{"formula": "rhombohedral BiF6Ga", "sg": "R-3, No. 148", "xc": "DD-r2SCANH+SOC", "calculated direct band gap [eV]": 8.300}
{"formula": "tetragonal Ag4In2La", "sg": "I4/mmm, No. 139", "xc": "DFT-PBEsol", "remark": "without LO-TO splitting", "highest-frequency Γ mode without LO–TO splitting [1/cm]": 212}
{"formula": "trigonal HfNbTa", "sg": "P3m1, No. 156", "xc": "DFT-PBEsol", "lowest optical phonon frequency at Γ (imaginary shown as negative) [1/cm]": 90.95, "phonon-limited basal-plane resistivity at 300 K [μΩ-cm]": 63.67, "ρph(300 K) along c [μΩ-cm]": 37.43, "total EPC strength λ": 1.233, "mean free path le of conduction electrons at 300 K [nm]": 1.871, "expt.": "HfNbTa (alloy, Im-3m): electron–phonon coupling constant = 0.868 (by McMillan's formula, McMillan formula)"}
{"formula": "cubic AlAu2", "sg": "Fm-3m, No. 225", "xc": "HISS", "calculated bandgap energy [eV]": 0.00, "expt.": "AlAu2 (phase not stated): band gap = 0 eV (metallic, no gap)"}